First-principles data

We ran LDA on monoclinic C6HI2N3O6 [C2, #5] (remark: doubtful: it includes the strain energy of another functional's geometry) and found that its formation energy per atom is -0.20 eV atom⁻¹.
When cubic CoCu3Nb4Ta4Ti4 [P-43m, #215] is calculated with MACE-MPA-0 (machine-learned potential), the atomic volume is 16.3 Å3/atom.
We ran rev-vdW-DF2 on Mo2VTe6 [C2/m] and found that its D(E) averaged from about 0.2 eV below to about 0.2 eV above EF is 0.609 states/eV per atom, its spin polarization near the Fermi level is 25.65 % and its maximum site-projected spin moment is 1.443 μB.
When tetragonal Cd3S2Se [P-4m2, #115] is calculated with HSE06, the ρ is 4.984 g/cm^3, the avg. NN distance rNN is 2.581 Å, the length of lattice vector a is 4.227 Å, the c-axis lattice parameter is 17.91 Å and the mean distance between the cadmium site and the 4 closest atoms is 2.588 Å.
We ran r2SCAN on WRu8 [I4/mmm] and found that its ρ is 13.25 g/cm^3, its avg. NN distance rNN is 2.672 Å, its length of lattice vector a is 8.088 Å, its c-axis lattice parameter is 3.801 Å and its mean distance between the ruthenium site and the 8 closest atoms is 2.683 Å.
When AgF2H [R-3m] is calculated with r2SCAN (remark: without LO-TO splitting), the maximum zone-center phonon frequency (no LO-TO splitting) is 1449 cm-1.
When orthorhombic MoPd7Pt [Imm2, #44] is calculated with r2SCAN, the atomic volume is 15.0 Å3/atom.
We ran HSE06 on cubic Ca3CoO [Pm-3m, #221] (uud spin arrangement) and found that its theoretical energy band gap is 0.00 eV.
When trigonal NbSSe5Ti2 [P3m1, #156] ((0001) biaxial strain, ε = +2%) is calculated with r²SCAN+rVV10, the length of lattice vector a is 3.575 Å, the c-axis lattice parameter is 18.05 Å, the ρ is 5.115 g/cm^3, the avg. NN distance rNN is 2.554 Å, the distance from selenium to the closest atom in its first coordination shell is 2.556 Å and the distance from Se to its farthest first-shell neighbor is 2.618 Å.
When Ba3Ta2CrO9 [P-3m1] is calculated with HSE06, the D(E) averaged from about 0.4 eV below to about 0.4 eV above EF is 0.107 states/eV per atom, the spin polarization near the Fermi level is -90.04 % and the maximum site-projected spin moment is 2.446 μB.
When trigonal CSc2 [P-3m1, #164] (at 16 GPa) is calculated with PET-OMAD-S (machine-learned potential), the atomic volume is 14.8 Å3/atom.
We ran optPBE-vdW on rhombohedral C5HfSi2Ta2 [R3m, #160] and found that its formation energy per atom is -0.05 eV atom⁻¹.
When trigonal Co3MoRu6 [P3m1, #156] ((10-10) biaxial strain, ε = +1%) is calculated with SevenNet-l3i5 (machine-learned potential), the energy relative to the unstrained structure is 2.663 meV/atom and the mean biaxial stress (tension positive) is 3.167 GPa.
Measurements on Ca3GeO (Pm-3m) at ambient pressure find a volume of 21.14 Å³/atom (diffraction). We ran WC on cubic inverse perovskite Ca3GeO (at 2 GPa) and found that its atomic volume is 19.8 Å3/atom.
We ran HSE06 on orthorhombic Al4NbPt2Ta2 [C222, #21] (at 4 GPa) and found that its D(E) averaged from about 0.2 eV below to about 0.2 eV above EF is 0.538 states/eV per atom.
We ran HSE06 on tetragonal AlAuCd2Te4 [I-42m, #121] (in the unit cell of AgCd2AlTe4) and found that its theoretical smallest valence-to-conduction band gap at the same k-point is 1.194 eV.
We ran vdW-DF-C09 on tetragonal Ga3LaMg4 [P4/mmm, #123] and found that its D(E) averaged from about 0.2 eV below to about 0.2 eV above EF is 0.368 states/eV per atom.
When tetragonal Ga7N5P2 [I-4m2, #119] (-1% [001] uniaxial strain) is calculated with r2SCAN, the D(E) averaged from about 0.4 eV below to about 0.4 eV above EF is 0.062 states/eV per atom, the energy relative to the unstrained structure is 0.617 meV/atom and the σ (uniaxial, tension positive) is -1.248 GPa.
When trigonal Cl4Sb4Se3Te [P3m1, #156] (in the unit cell of Sb4TeSe3Br4) is calculated with TM, the me* is 0.28 m₀.
When ZrTi2WC4 [C2/m] is calculated with PBEsol, the formation energy per atom is -0.71 eV atom⁻¹.
When rhombohedral FeHfLiO6Zr [R3, #146] is calculated with HSEsol, the theoretical energy band gap is 3.70 eV.
When LaPdAuSn2 [P4/nmm] (+1.5% uniaxial strain along [110]) is calculated with r2SCAN, the mean transverse normal strain is -0.520 %.
We ran PET-OMAD-S (machine-learned potential) on orthorhombic Br [Immm, #71] (remark: doubtful: it includes the strain energy of another functional's geometry) and found that its total energy with respect to the Cmce structure is 77.26 meV/atom.
We ran HSE06+D3 on C14H10N4O4 [P-1] and found that its distance from H to its farthest first-shell neighbor is 1.083 Å.
We ran SevenNet-l3i5 (machine-learned potential) on hexagonal Al2CoSn [P63/mmc, #194] and found that its minimum optical phonon frequency ω_min at the Γ point (imaginary modes negative) is -54.67 cm-1.
We ran vdW-DF-cx on orthorhombic Co2HfMoSi4 [Pmmm, #47] (remark: doubtful: it includes the strain energy of another functional's geometry) and found that its formation energy per atom is -0.35 eV atom⁻¹.
When YPd4Cu2Si [R-3m] (+1.5% biaxial strain in the (0001) plane) is calculated with r²SCAN+D3(BJ)-ATM+SOC, the atomic volume is 15.3 Å3/atom.
We ran HSEsol on monoclinic C4CoY3 [C2/m, #12] and found that its atomic volume is 14.0 Å3/atom.
When tetragonal Ba2Fe3O8Y [P4/mmm, #123] ((100) biaxial strain, ε = -0.75%) is calculated with PBEsol+DMFT, the theoretical energy band gap is 1.39 eV.
We ran r2SCAN on tetragonal Hf3Si2 [P4/mbm, #127] and found that its formation energy per atom is -0.84 eV atom⁻¹.
When tetragonal AsIrNd [I41md, #109] is calculated with SevenNet-l3i5 (machine-learned potential), the isotropic shear modulus μ (Hill approximation) is 19.94 GPa, the Hill-averaged Young's modulus is 56.60 GPa, the C11 is 122.8 GPa, the C12 is 104.2 GPa, the C13 is 107.7 GPa and the C33 is 206.3 GPa.
When LuMnRh2 [Pmmm] is calculated with r2SCAN, the total magnetic moment per atom is 0.00 μB per atom.